[DFT (LDA)] SrNb2O6 (strontium niobium oxide) (P-31m, No. 162): cell volume per atom = 14 A^3/atom; vs observed: SrNb2O6 (P21/c): volume 13.18 Å³/atom (diffraction)
[MACE-MPA-0 (machine-learned potential)] intermetallic URhAl (P-62m, No. 189), Ni dopant on a Rh site (next to 6 Al and 3 U), 1/9 substitution: substitution energy E_sub = 0.8 eV
[DFT-PBEsol] intermetallic PtPdNi3 (C2/m, No. 12), Ag dopant on a Pd site, 1/6 substitution: substitution energy E_sub = 0.5 eV
[r2SCAN+SOC] intermetallic VPt (110) surface (P4/mmm, No. 123), t_film = 17.0 Å: E_surf = 2.8 J m⁻²
[SevenNet-0 (machine-learned potential)] α-Nb3Br8 (remark: doubtful: it includes the strain energy of another functional's geometry): enthalpy of formation = -1.0 eV per atom
[hybrid DFT (HSE06)] MnFeAl2, (110) film, about 8 Å thick: net spin moment = 1.5 μB per atom
[r2SCAN+rVV10] NiSnSb (R-3m), (0001) surface, 7.0 Å film (remark: doubtful: it includes the strain energy of another functional's geometry): E_surf = 0.6 J m⁻²
[SevenNet-0 (machine-learned potential)] ordered Mg0.5Cd0.5S (Cm, No. 8): bulk elastic modulus = 53 GPa
[MS0] Pt3B2 (platinum boride) (R-3c, No. 167), C dopant on a B site, 1/16 substitution (remark: doubtful: it includes the strain energy of another functional's geometry): substitution energy E_sub = 3.3 eV
[DFT (r2SCAN)] BaSrSe2O6 (R-3, No. 148), neutral H in an interstitial position, 30 atoms/cell: net spin magnetisation per cell = 1 μB
[DFT (LDA)] ScIn4N5, (100) film, about 7 Å thick ({310} on the underlying cubic axes), with Y for the outermost In: valence band maximum below the vacuum level = 3.4 eV
[BEEF-vdW] LiFePb2O6, (010) film, about 8 Å thick (on the ordered crystal's own axes), with Hf for the outermost Pb: electron work function = 5.3 eV
[PET-OMat-S (machine-learned potential)] BeZnS2 (beryllium zinc sulfide) (P-4m2, No. 115), Te dopant on a S site, 1/16 substitution: substitution energy E_sub = 1.6 eV
[PET-MAD-S 1.6 (machine-learned potential)] ScCo6Ge6 (P6/mmm): cell volume per atom = 13 A^3/atom
[DFT (r2SCAN)] intermetallic Mg2Rh2Zn (P4/mbm, No. 127): unit cell dimension a = 6.488 angstrom, c lattice constant = 3.809 angstrom, density = 6.625 g/cm³, mean NN distance = 2.545 angstrom, shortest interatomic distance = 2.498 angstrom
[MACE-MPA-0 (machine-learned potential)] Pb2SSe (Pmn21), (100) surface, 4.3 Å film: E_surf = 0.2 J m⁻²